Simulation summary

Cd2YSbO6 in R3 (on the lattice of Cd2YBiO6) was studied in PBEsol, where its calculated energy gap equals 1.6 eV. Within HSE03, hexagonal GaBaBO3F2 in P6_3/m, no. 176 (in the BaAlBO3F2 lattice) is found to have a calculated energy gap of 7.1 eV. Within PBEsol+SOC, tetragonal GaRhEu in P4/nmm, no. 129 is found to have a calculated energy gap of 0.0 eV. Within HSE06, monoclinic Y4PNS2 in P2/m, no. 10 is found to have a calculated energy gap of 0.0 eV. Within optB88-vdW, rhombohedral Al7P4Sb3 in R3m, no. 160 is found to have a calculated energy gap of 0.4 eV. Within HSE06, LaYCo2Ge2Si4 in Amm2 is found to have a calculated energy gap of 0.0 eV. Co7Al in Fm-3m was studied in PBEsol+SOC, where its calculated energy gap equals 0.0 eV. Within HSE06, hexagonal Pt6WTa in P-6m2, no. 187 is found to have a calculated energy gap of 0.0 eV. Within HSE06+D3(BJ), triclinic BiMgSbF12 in P1, no. 1 ((001) biaxial strain, ε∥ = +3%, ε⊥ = 0) is found to have a calculated energy gap of 5.3 eV. Within HISS, tetragonal NbAs in I4_1md, no. 109 (biaxial ε∥ = -1%, (110) plane) is found to have a calculated energy gap of 0.0 eV. When unstrained NbAs (I41md) is measured, the band gap is 0 eV (a metal, no gap). ZnIn4P4S in R3m was studied in PBEsol, where its calculated energy gap equals 0.5 eV. monoclinic Bi2SSeTe in P2_1/m, no. 11 was studied in HSE06+D3(BJ), where its calculated energy gap equals 0.8 eV. cubic RhAsSe in P2_13, no. 198 was studied in DD-r²SCANH+SOC, where its calculated energy gap equals 1.3 eV. orthorhombic ordered In0.25Ga0.75As0.5Sb0.5 in Amm2, no. 38 was studied in HSE06, where its calculated energy gap equals 0.3 eV. W2GeC in P63/mmc was studied in HSE03, where its calculated energy gap equals 0.0 eV. β-Si3N4 in P6_3/m, no. 176 was studied in HSE06, where its calculated energy gap equals 5.8 eV. Measurements on Si3N4 (amorphous) find a band gap of 5.0 eV (approximate value). Within r2SCAN, tetragonal Sn2Nb in I4/mcm, no. 140 is found to have a calculated energy gap of 0.0 eV. When Sn2Nb (Fddd) is measured, the band gap is 0 eV (a metal, no gap). Within r2SCAN, Pb2MnO3 in Immm (remark: not the ground state) is found to have a calculated energy gap of 0.0 eV. Within HSE06, monoclinic GaCsSe2 in C2/c, no. 15 (at 1 GPa) is found to have a calculated energy gap of 3.6 eV. orthorhombic InAg2 in Cmcm, no. 63 (biaxial ε∥ = +1.5%, (001) plane) was studied in PBEsol, where its calculated energy gap equals 0.0 eV. Within r2SCAN, rhombohedral Hf3BN in R3m, no. 160 is found to have a calculated energy gap of 0.0 eV. monoclinic AuRb4I2Cl in P2/m, no. 10 was studied in AM05, where its calculated energy gap equals 3.5 eV. CaMg5Bi4 in P-3m1 was studied in HSEsol, where its calculated energy gap equals 0.5 eV. Within RS-DDH, hexagonal ZnPbSSe in P6_3mc, no. 186 (at 1 GPa) is found to have a calculated energy gap of 1.2 eV.